With HSE06 hybrid DFT, we obtain for K3InBr4 in I4/mmm, No. 139 a lattice parameter a of 6.667 Å and a c-axis lattice parameter of 13.37 Å.

Calculations on PbCd3SSe3 in Pmm2, No. 25 with HSE06 hybrid DFT yield a lattice parameter a of 4.350 Å, a unit-cell edge length b of 9.065 Å, a c-axis lattice parameter of 6.186 Å, a mass per unit volume of 5.538 g/cm3, a mean nearest-neighbor separation of 2.659 Å and an avg. distance from Cd to its 4 NNs of 2.643 Å.

With HSE06 hybrid DFT, we obtain for Cs2ThCl6 in Fm-3m, No. 225 a lattice parameter a of 11.03 Å, a mass per unit volume of 3.519 g/cm3, a mean nearest-neighbor separation of 2.948 Å and a minimum atomic pair distance r_min of 2.677 Å.

Calculations on Zn substituting for Fe in Hf5FeSb2 in C2/c (1 in 4) with r2SCAN meta-GGA yield a lattice parameter a of 12.19 Å, a unit-cell edge length b of 10.85 Å, a c-axis lattice parameter of 5.538 Å, a mean dopant–neighbour distance over the 10 closest atoms of 2.769 Å and a relative change in volume per atom of -0.019 %.

With r2SCAN meta-GGA, we obtain for Ca substituting for Mg (site 3 of 3) in Mg9In4 in I4/m (1 in 27) a lattice parameter a of 11.44 Å, a c-axis lattice parameter of 4.544 Å, a mean dopant–neighbour distance over the 12 closest atoms of 3.263 Å and a relative change in volume per atom of 1.647 %.

With r2SCAN meta-GGA, we obtain for a substitutional Bi impurity at the Sn site in ordered Rh2ZnSn0.5Si0.5 in P4/mmm, No. 123 (substituted fraction x = 1/4) a lattice parameter a of 4.128 Å, a c-axis lattice parameter of 6.595 Å, a mean dopant–neighbour distance over the 14 closest atoms of 2.910 Å and a relative change in volume per atom of 1.126 %.

Calculations on Au3InGaSb in P21/m, No. 11 with r2SCAN meta-GGA yield a lattice parameter a of 7.750 Å, a unit-cell edge length b of 3.874 Å, a c-axis lattice parameter of 8.266 Å, a mass per unit volume of 12.03 g/cm3, a mean nearest-neighbor separation of 2.725 Å and an angle between the a and c axes of the conventional cell of 93.87 deg.

Calculations on MgRuAs in P-62m, No. 189 with r2SCAN meta-GGA yield a lattice parameter a of 6.706 Å and a c-axis lattice parameter of 3.598 Å.

With r2SCAN meta-GGA, we obtain for Ta2NbP3 in R32, No. 155 a lattice parameter a of 5.753 Å, a c-axis lattice parameter of 9.960 Å, a mass per unit volume of 9.559 g/cm3, a mean nearest-neighbor separation of 2.535 Å and a minimum atomic pair distance r_min of 2.534 Å.

In experiments on CsBC2F8 (P21/m), a = 5.958, b = 7.628, c = 8.3 Å (X-ray diffraction, on the paper's own axes). Calculations on CsBC2F8 in P21/m with r2SCAN meta-GGA yield a lattice parameter a of 5.922 Å, a unit-cell edge length b of 7.475 Å, a c-axis lattice parameter of 8.125 Å and an angle between the a and c axes of the conventional cell of 101.1 deg.

Calculations on ordered Rb0.2Na0.8I in C2/m, No. 12 with HSE06 hybrid DFT yield a lattice parameter a of 15.66 Å, a unit-cell edge length b of 4.696 Å, a c-axis lattice parameter of 11.72 Å, a mass per unit volume of 3.590 g/cm3, a mean nearest-neighbor separation of 3.246 Å and an angle between the a and c axes of the conventional cell of 119.4 deg.

With r2SCAN meta-GGA, we obtain for Ti substituting for Sc in Sc2FeCo3 in R-3m (1 in 8) (remark: doubtful) a lattice parameter a of 4.948 Å, a c-axis lattice parameter of 11.66 Å, a mean dopant–neighbour distance over the 16 closest atoms of 2.875 Å and a relative change in volume per atom of -1.121 %.

Calculations on Ag3Cu2 in R-3m with r2SCAN meta-GGA yield a lattice parameter a of 2.811 Å, a c-axis lattice parameter of 33.15 Å, a mass per unit volume of 9.901 g/cm3, a mean nearest-neighbor separation of 2.630 Å and a minimum atomic pair distance r_min of 2.470 Å.

Calculations on CoPt3Ni3 in R3m, No. 160 with DFT (PBEsol) yield a lattice parameter a of 2.648 Å, a c-axis lattice parameter of 44.07 Å, a mass per unit volume of 15.27 g/cm3, a mean nearest-neighbor separation of 2.500 Å and a minimum atomic pair distance r_min of 2.410 Å.

Calculations on Mn substituting for In in Pd3In in Pm-3m (1 in 8) with DFT (PBEsol) yield a lattice parameter a of 3.955 Å, a mean dopant–neighbour distance over the 12 closest atoms of 2.757 Å and a relative change in volume per atom of -1.113 %.

When unstrained PtS (tetragonal, P42/mmc) is measured, a = 3.47, c = 6.109 Å. Calculations on PtS in P42/mmc, No. 131 (with +1.5% equibiaxial strain applied parallel to (001)) with DFT (PBEsol) yield a lattice parameter a of 3.522 Å and a c-axis lattice parameter of 6.009 Å.

With DFT (PBEsol), we obtain for Mn substituting for Cu (6-fold site) in GdCu5 in F-43m (1 in 20) a lattice parameter a of 6.972 Å, a mean dopant–neighbour distance over the 6 closest atoms of 2.463 Å and a relative change in volume per atom of 0.613 %.

Calculations on AuAg4Al in Cmmm, No. 65 with r2SCAN meta-GGA yield a lattice parameter a of 3.921 Å, a unit-cell edge length b of 12.76 Å, a c-axis lattice parameter of 4.049 Å, a mass per unit volume of 10.75 g/cm3, a mean nearest-neighbor separation of 2.818 Å and a minimum atomic pair distance r_min of 2.818 Å.

Calculations on a substitutional Zr impurity at the Mo site in MoN in P3m1, No. 156 (substituted fraction x = 1/18) with r2SCAN meta-GGA yield a lattice parameter a of 2.875 Å, a c-axis lattice parameter of 2.845 Å, a mean dopant–neighbour distance over the 6 closest atoms of 2.228 Å and a relative change in volume per atom of 1.082 %.

With DFT (PBEsol), we obtain for a substitutional As impurity at the Co site in full-Heusler Co2MnGa (substituted fraction x = 1/16) a lattice parameter a of 5.674 Å, a mean dopant–neighbour distance over the 8 closest atoms of 2.532 Å and a relative change in volume per atom of 2.204 %.

With r2SCAN meta-GGA, we obtain for a substitutional Ni impurity at the Ga site in D03 Fe3Ga (substituted fraction x = 1/8) a lattice parameter a of 5.791 Å, a mean dopant–neighbour distance over the 8 closest atoms of 2.438 Å and a relative change in volume per atom of -0.187 %.

Calculations on CaSn2S4 in Ama2, No. 40 with HSE06 hybrid DFT yield a lattice parameter a of 9.649 Å, a unit-cell edge length b of 10.16 Å and a c-axis lattice parameter of 7.352 Å.

Calculations on Y5BSe4 in I4/m, No. 87 with r2SCAN meta-GGA yield a lattice parameter a of 9.039 Å and a c-axis lattice parameter of 5.694 Å.

With r2SCAN meta-GGA, we obtain for a substitutional Ga impurity at the Zn site (site 3 of 3) in ordered Mg0.25Zn0.75Cu in P4/mmm, No. 123 (substituted fraction x = 1/12) a lattice parameter a of 4.146 Å, a c-axis lattice parameter of 6.072 Å, a mean dopant–neighbour distance over the 8 closest atoms of 2.518 Å and a relative change in volume per atom of 0.238 %.